tetragonal LaFeSc2O6 in I-42m, tetragonal | DFT-PBE (remark: not the ground state) | calculated Eg: 0.56 eV
rhombohedral CaZrPd4Bi2 in R-3m, rhombohedral | PET-MAD-S 1.6 (machine-learned potential) (remark: without LO-TO splitting) | maximum zone-center phonon frequency (no LO-TO splitting): 182 1/cm
rhombohedral LiBiO3 in R-3c, rhombohedral | PBE0@PBE | calculated Eg: 2.38 eV; vs observed: LiBiO3 (Pccn): optical gap = 1.8 eV (diffuse reflectance)
monoclinic Co3NiSi8 in C2/m, monoclinic, (001) biaxial strain, ε = -0.5% | DFT-PBE | DOS near EF (about ±0.4 eV): 0.264 states/eV per atom | strain energy Es: 0.547 meV atom⁻¹ | half-trace of the in-plane stress tensor (compression negative): -1.360 GPa
orthorhombic Ba3Mg2Hf3Sb10 in Amm2, orthorhombic | AM05 (remark: doubtful: it includes the strain energy of another functional's geometry) | formation energy per atom: -0.41 eV per atom
cubic CdTe, (001) biaxial strain, ε = +1.5% | PET-OMAD-S (machine-learned potential) (remark: without LO-TO splitting) | maximum zone-center phonon frequency (no LO-TO splitting): 142 1/cm; vs observed: unstrained CdTe (F-43m): highest zone-centre phonon = 141 cm⁻¹ (Raman scattering)
trigonal Na11Li3Co2O9 in P3, trigonal | PBE+U | formation energy per atom: -1.53 eV per atom
trigonal SnGe3 in P3m1, trigonal, shear strain of +4.5% between the [1-100] and [11-20] directions | DFT (LDA) (remark: without LO-TO splitting) | maximum zone-center phonon frequency (no LO-TO splitting): 281 1/cm
Fe3ZnC in Pm-3m, +1.6% biaxial strain in the (001) plane, other dimensions held | CHGNet 0.3.0 (machine-learned potential) | strain energy Es: 6.094 meV atom⁻¹ | half-trace of the in-plane stress tensor (compression negative): 5.156 GPa
Ga2Al2N3As in Cm, -1.5% uniaxial strain along [001] | DFT-PBE | calculated Eg: 0.00 eV
tetragonal Ba2TiSnO6 in P4/mmm, tetragonal, (001) biaxial strain, ε = -1.5% | PET-OMat-S (machine-learned potential) | V/N: 13.6 Å³/atom
rhombohedral Y2ScInN4 in R3m, rhombohedral, (11-20) biaxial strain, ε = +1% | PET-OMat-S (machine-learned potential) | strain energy Es: 2.702 meV atom⁻¹ | half-trace of the in-plane stress tensor (compression negative): 3.225 GPa
R8 Ge in R-3, +2.4% biaxial strain in the (0001) plane, other dimensions held | Tersoff (force field) (remark: doubtful: it relaxed to a cell whose proportions differ from the given one's by over 8%) | strain energy Es: 31.82 meV atom⁻¹ | half-trace of the in-plane stress tensor (compression negative): 5.874 GPa
tetragonal TaAg in P4/nmm, tetragonal | optB88-vdW | calculated Eg: 0.00 eV
tetragonal Fe3Co3Mg2C2 in P4mm, tetragonal, -0.5% axial strain in the [110] direction | DFT-PBEsol | lattice constant a: 3.746 Å | c-axis length: 7.518 Å | crystal density: 6.562 g/cm^3 | mean NN distance: 2.022 Å | smallest first-neighbour distance of cobalt: 1.871 Å | maximum first-shell bond length around cobalt: 1.884 Å
HfZr2NbO8 in Pmm2 | DFT-PBE | formation energy per atom: -3.16 eV per atom
trigonal LaAgOS in P3m1, trigonal, (0001) biaxial strain, ε = -1.6% | DFT-PBE (remark: without LO-TO splitting) | maximum zone-center phonon frequency (no LO-TO splitting): 286 1/cm
C54 TiGe2 in Fddd, +1.5% uniaxial strain along [010] | DFT-PBE | calculated Eg: 0.00 eV; vs observed: unstrained TiGe2 (Fddd): band gap = 0 eV (metallic, no gap)
tetragonal RhCoPtAl3 in P4mm, tetragonal | PET-OMat-S (machine-learned potential) | bulk modulus: 178 GPa
tetragonal NaAuF4 in I4/mcm, tetragonal, under biaxial strain of +2% in the (110) plane, other dimensions fixed | DFT-PBEsol (remark: doubtful) | hole eff. mass (directional harmonic avg.): 2.321 m_e
orthorhombic TiWO5 in Amm2, orthorhombic | DFT-PBEsol | formation energy per atom: -2.49 eV per atom
trigonal Ga2NP in P3m1, trigonal, pressure: 10 GPa | PBE+D3(BJ) | calculated Eg: 0.00 eV
triclinic Al5GaAs4Sb2 in P1, triclinic | DFT-PBE | lattice constant a: 7.221 Å | lattice parameter b: 7.224 Å | c-axis length: 7.224 Å | crystal density: 4.034 g/cm^3 | mean NN distance: 2.516 Å | smallest first-neighbour distance of arsenic: 2.485 Å
orthorhombic HfVTi2Si4 in Pmm2, orthorhombic | TPSS (remark: doubtful: it includes the strain energy of another functional's geometry) | formation energy per atom: -0.49 eV per atom